First-principles data

Compound	Symmetry	Case	Functional	Remark	Result	lab value
Ni₂CuAl₅	R3m, rhombohedral	-	MACE-MPA-0 (machine-learned potential)	-	frequency of the lowest Γ-point optical mode (negative values denote imaginary frequencies) 49.44 cm^-1	-
Zr₃InCN	P3̄m1, trigonal	neutral zirconium on the indium site, supercell size: 36 atoms, reference: pure elements	BEEF-vdW	doubtful: it includes the strain energy of another functional's geometry	formation energy 1.1 eV	-
MgB4	Pnma	P substituting for B (6-fold site), 1 in 32	HSE	-	calculated E_LUMO − E_HOMO 0.000 eV	-
β-PbO	Pbcm	-	HSE06+D3	-	cell volume per atom 20 Å3/atom	volume 19.08 Å³/atom (diffraction)